Computed values

GGA-PBE gives Co6 Mo1 Ta1 (P-6m2, No. 187) a D(E) averaged from about 0.2 eV below to about 0.2 eV above E_F of 0.959 states/eV per atom.
r2SCAN+rVV10 predicts that C1 N2 Ta2 W1 (Amm2, No. 38) (-1.5% uniaxial strain parallel to [010]) has a D(E) averaged from about 0.2 eV below to about 0.2 eV above E_F of 0.121 states/eV per atom, a strain energy of 3.902 meV/atom and a uniaxial stress (tension positive) of -7.211 GPa.
SCAN gives Fe2 Li1 Na1 P2 (P4mm, No. 99) (biaxially strained by -0.5% in the (001) plane) a D(E) averaged from about 0.2 eV below to about 0.2 eV above E_F of 0.408 states/eV per atom.
GGA-PBE predicts that B2 Co3 Hf2 Pt3 (P4mm, No. 99) has a D(E) averaged from about 0.2 eV below to about 0.2 eV above E_F of 0.572 states/eV per atom, a spin polarization around the Fermi energy of -41.08 % and a maximum site-projected spin moment of 0.222 μ_B.
GGA-PBEsol gives Ga2 Ge1 Mn1 Te5 (P3m1, No. 156) a D(E) averaged from about 0.2 eV below to about 0.2 eV above E_F of 0.445 states/eV per atom, a spin polarization around the Fermi energy of 2.35 % and a maximum site-projected spin moment of 3.863 μ_B.
LDA gives antiperovskite ZnCo3C a D(E) averaged from about 0.2 eV below to about 0.2 eV above E_F of 0.812 states/eV per atom, a spin polarization around the Fermi energy of -54.15 %, an isotropic shear modulus μ (Hill approximation) of 129.5 GPa, an E_VRH of 334.0 GPa, a C11 of 521.7 GPa and a C12 of 135.4 GPa.
GGA-PBEsol gives Fe (Fm-3m) (remark: doubtful) a D(E) averaged from about 0.2 eV below to about 0.2 eV above E_F of 1.630 states/eV per atom, a Fermi velocity averaged over the Fermi surface of 3.721 10⁵ m/s, an isotropic shear modulus μ (Hill approximation) of 188.6 GPa, an E_VRH of 472.1 GPa, a C11 of 470.2 GPa and a C12 of 240.7 GPa. Measurements on Fe (bcc, Im-3m) find a shear modulus of 81 GPa and a Young's modulus of 200 GPa (298 K).
GGA-PBEsol predicts that L10 iron palladium has a D(E) averaged from about 0.2 eV below to about 0.2 eV above E_F of 0.632 states/eV per atom, a spin polarization around the Fermi energy of -57.60 % and a maximum site-projected spin moment of 2.869 μ_B. Experiment gives FePd (P4/mmm) an ordered moment of 3.01 μB (for Fe, extrapolated from room temperature to 0 K, by neutron diffraction).